| Compound | Space group | Case | Theory | Remark | Result | expt. |
|---|---|---|---|---|---|---|
| HfPd6Al | P4/mmm | Sc dopant on a Hf site, 1-in-4 replacement | r²SCAN+D3(BJ)-ATM | - | density of states within about 0.4 eV of the Fermi energy 0.483 states/eV per atom | - |
| CoNi2Cu | P4/mmm | neutral Co-on-Cu antisite, 32-atom cell, from the pure elements | SOGGA | doubtful: it includes the strain energy of another functional's geometry | ΔEf 0.25 eV | - |
| ZrSe3 | P21/m | sheet, 1 layer | r²SCAN+D3(BJ) | - | electron affinity 4.76 eV | - |
| SrPb2F6 | Immm | (001) surface, 12.4 Å film | HSE06 | - | calculated minimum direct energy gap 6.069 eV | - |
| Ta6PdPt | Pm-3 | - | vdW-DF-cx | doubtful: the average over energy may be far from the value at the Fermi level itself, and can even change the other way | density of states within about 0.4 eV of the Fermi energy 0.968 states/eV per atom | - |
| Mn3FePt2Al6 | I4mm | - | PBEsol | - | formation enthalpy -0.50 eV atom⁻¹ | - |
| WRhNi6 | I4/mmm | (100) surface, 7.3 Å film | LDA | doubtful: it includes the strain energy of another functional's geometry | E_surf 3.07 J/m² | - |
| ordered La2Te2.75S0.25 | C2 | - | HSE06 | - | volume 40.5 Å³ per atom | - |
| (11-20) Ti4InSiC2 surface | P-6m2 | 6.1 Å thick | vdW-DF2 | - | density of states within about 0.2 eV of the Fermi energy 0.802 states/eV per atom | - |
| ZrCo3Ni3Ge6 | P31m | neutral vacant Ni site, 39-atom cell, chemical potentials of the pure elements | r²SCAN | - | ΔEf 0.80 eV | - |
| CsCl-type MnPd | - | Ag dopant on a Pd site, 1-in-16 replacement | HSE06 | doubtful: the result may have an error that comes from the set-up or the analysis | maximum atom-resolved spin moment 4.417 μ_B | - |
| ordered In0.5Al0.5Se | P-1 | - | HISS | - | calculated band gap 1.00 eV | - |
| CrPS4 | C2/m | - | r²SCAN | - | maximum atom-resolved spin moment 2.846 μ_B | ordered moment = 2.8 μB (for Cr, 3 K, neutron powder diffraction) |
| (100) AgZnPO4 surface | I-4 | 12.8 Å thick | HSE06 | - | calculated minimum direct energy gap 3.853 eV | - |
| Ir4Rh4Ni | - | (110) film, about 11 Å thick (on the ordered crystal's own axes) | PBEsol | - | cell length a 3.768 Å; cell parameter along the b axis 11.33 Å; average nearest-neighbor distance ⟨dNN⟩ 2.587 Å; thickness t measured between outermost atomic centres 9.317 Å | - |
| CuCoGaO4 | Imma | Rh dopant on a Co site, 1-in-4 replacement | r²SCAN | not the ground state; doubtful | cell length a 5.859 Å; cell parameter along the b axis 5.895 Å; c 8.377 Å; mean distance between the dopant and its 4 nearest neighbours 2.018 Å; per-atom volume change ΔV/V0 1.679 % | - |
| (110) CdSiN2 surface | I-42d | 6.7 Å thick | r²SCAN | - | valence band maximum below the vacuum level 5.59 eV | - |
| NiSiO3 | C2/c | neutral vacant O site (site 3 of 3), 40-atom cell, chemical potentials of the pure elements | HSE06 | - | ΔEf 5.62 eV | - |
| (11-20) BaCo2F6 surface | P-31m | 8.0 Å thick | r²SCAN | - | E_surf 0.56 J/m² | - |
| ordered Sr0.125Ca0.875 | Fm-3m | Zr dopant on a Sr site, 1-in-4 replacement | rev-vdW-DF2 | doubtful: it includes the strain energy of another functional's geometry | ΔE_sub 1.57 eV | - |
| SrMg2H6 | P4/mmm | neutral H vacancy (site 3 of 3), 72-atom cell | TASK | doubtful | calculated largest Eg near the Fermi energy 2.378 eV | - |
| Sc2InGaN4 | R3m | neutral Ga vacancy, 32-atom cell | r²SCAN | - | average outward displacement of the defect's nearest neighbors 0.129 Å; largest displacement of a host atom 0.164 Å | - |
| Sc4PtCu2Ga | R-3m | Y dopant on a Sc site (14-fold site), 1-in-16 replacement | HSE06 | - | ΔE_sub 0.27 eV | - |
| K2HfH6 | P-62m | Na dopant on a K site, 1-in-12 replacement | r²SCAN | - | ΔE_sub 0.28 eV | - |
| (10-10) Fe3Sn surface | P6_3/mmc | 9.3 Å thick | PBEsol+DMFT | - | long-time d-shell moment in the paramagnet (maximum over sites) 2.228 μ_B; largest instantaneous d-electron local moment 2.559 μ_B | - |
| TaVW4Mo2 | P-4m2 | Nb dopant on a Ta site, 1-in-4 replacement | LDA | doubtful: it includes the strain energy of another functional's geometry | ΔE_sub 0.15 eV | - |
| (100) LaAgZn2 surface | Pnma | 10.5 Å thick | BLYP | - | work function φ 2.30 eV | - |
| CaMnRuGe2 | I-4m2 | - | PBEsol | - | density of states within about 0.2 eV of the Fermi energy 0.479 states/eV per atom; spin polarization P close to the Fermi level -8.08 %; Hill-averaged shear modulus GH 51.18 GPa; VRH Young's modulus 132.2 GPa; elastic constant C11 154.5 GPa; elastic constant C12 82.90 GPa | - |
| Ga2AlPAs2 | P3m1 | neutral vacant As site (site 3 of 4), 48 atoms/cell | M08-HX | - | calculated largest Eg near the Fermi energy 0.785 eV; calculated energy of the lowest unoccupied state relative to the highest occupied state 0.000 eV | - |
| YAgSi | Pnma | - | HSE06 | - | calculated band gap 0.00 eV | - |
| (100) trirutile-type NiTa2O6 surface | - | 9.5 Å thick | r²SCAN+rVV10 | - | valence band maximum below the vacuum level 7.47 eV | - |
| (100) CoCrAs2 surface | Pmn2_1 | 5.2 Å thick | r²SCAN+rVV10 | - | magnetic moment per atom 1.02 Bohr magnetons per atom | - |